When orthorhombic Ta₃OsRu₂Fe₃Zn₃ [Imm2] is calculated with DFT-PBEsol, the magnetic moment is 0.18 μ_B/atom.

When perovskite GdScO₃ is calculated with DFT-HSE06, the magnetic moment is 1.40 μ_B/atom.

When cubic W₂CrFe [Fm-3m] is calculated with DFT (LDA), the magnetic moment is 0.39 μ_B/atom.

We ran LDA (VWN) on tetragonal Au₃Mn₂ [I4/mmm] (remark: not the ground state) and found that its magnetic moment is 1.58 μ_B/atom.

We ran PBEsol+SOC on trigonal TiMnTe₄ [P-3m1] (+2.25% shear deformation between [11-20] and [0001]) and found that its magnetic moment is 0.47 μ_B/atom.

We ran DFT (LDA) on tetragonal FeCo₂GaC [P4/mmm] and found that its magnetic moment is 0.16 μ_B/atom.

When rhombohedral NiF₃ [R-3c] is calculated with r2SCAN+SOC, the magnetic moment is 0.25 μ_B/atom.

When BaNi3O4 [Cmmm] (on the lattice of BaCu3O4) is calculated with DFT-HSE06, the magnetic moment is 0.25 μ_B/atom.

When MoCu2Al [P63/mmc] is calculated with HISS, the magnetic moment is 0.46 μ_B/atom.

When Sr2Fe2OS2Cl2 [I4/mmm] is calculated with v2-sregTM, the magnetic moment is 0.88 μ_B/atom.

We ran DFT-PBEsol on rhombohedral Mn₄STe₃ [R3m] (remark: not the ground state) and found that its magnetic moment is 2.36 μ_B/atom.

When Heusler MnFe₂Si (+3.6% shear deformation between [110] and [001]) is calculated with v2-sregTM, the magnetic moment is 0.75 μ_B/atom. In the lab, unstrained MnFe2Si (Fm-3m) shows a saturation moment per atom of 0.4625 μB (2 K, spontaneous magnetization).

When orthorhombic Hf₃VN₄ [Pmmm] is calculated with DFT-r2SCAN, the magnetic moment is 0.27 μ_B/atom.

When Ti6CoCuRh4 [I4/mmm] is calculated with LDA (VWN) (remark: doubtful), the magnetic moment is 0.05 μ_B/atom.

We ran rMS-RPBEl on B2 NiMn [Pm-3m] (+4.5% strain along [001], no Poisson relaxation) and found that its magnetic moment is 2.38 μ_B/atom.

When tetragonal Rb₂MoOBr₅ [I4mm] is calculated with DFT-PBEsol, the magnetic moment is 0.11 μ_B/atom.

We ran optB88-vdW on tetragonal Y₂MoO₂ [I4/mmm] (remark: not the ground state) and found that its magnetic moment is 0.75 μ_B/atom.

When tetragonal CoMn₃Ni₄ [P4/mmm] (+2.4% strain along [110], no Poisson relaxation) is calculated with BLYP (remark: not the ground state), the magnetic moment is 1.01 μ_B/atom.

When tetragonal YCuMnGe₂ [I-4m2] (+1.5% [110] uniaxial strain) is calculated with DFT (LDA), the magnetic moment is 0.56 μ_B/atom.

When rhombohedral Ti₃Cr₂Si₂C₇ [R3m] (cell parameters taken from Ti₃Mo₂Si₂C₇) is calculated with HISS, the magnetic moment is 0.29 μ_B/atom.

When L12 Mn3Pt [Pm-3m] is calculated with DFT-HSE06, the magnetic moment is 3.30 μ_B/atom.

When tetragonal MnFeO₂ [P4/mmm] is calculated with rVV10+SOC, the magnetic moment is 1.71 μ_B/atom.

We ran r2SCAN0 on tetragonal FeTaO₄ [I-4m2] and found that its magnetic moment is 0.00 μ_B/atom.

When MnAlIn [Imma] is calculated with AM05 (remark: not the ground state), the magnetic moment is 0.65 μ_B/atom.

We ran DFT-PBEsol on tetragonal Fe₃CoMn₂ [P4/mmm] (remark: doubtful) and found that its magnetic moment is 0.46 μ_B/atom.

When IrCrO4 [Cmmm] is calculated with DFT (LDA), the magnetic moment is 0.26 μ_B/atom.

We ran MVS on L12 FePt₃ [Pm-3m] (under biaxial strain of -1.6% in the (001) plane) (remark: not the ground state) and found that its magnetic moment is 1.26 μ_B/atom. Experimentally, unstrained FePt3 (disordered, Fm-3m) has a saturation moment per atom of 1 μB (disordered by plastic deformation, 24.9 at.% Fe).

We ran DFT-HSE06 on monoclinic Ag₂FeInO₄ [C2/m] and found that its magnetic moment is 0.00 μ_B/atom.

When tetragonal SrIrFeGe₂ [I-4m2] is calculated with DFT (LDA), the magnetic moment is 0.18 μ_B/atom.

We ran MN12-SX on MnFeAl2 [P4/mmm] and found that its magnetic moment is 0.68 μ_B/atom. Measurements on MnFeAl2 (alloy, Pm-3m) find a saturation moment per atom of 0.44 μB (2 K, SQUID).

We ran DFT-HSE06 on tetragonal LaCo₂Ga₂B [P4/mmm] (+3.38% shear deformation between [100] and [001]) and found that its magnetic moment is 0.35 μ_B/atom.

When rhombohedral MnMoF₆ [R-3] is calculated with WC, the magnetic moment is 0.88 μ_B/atom.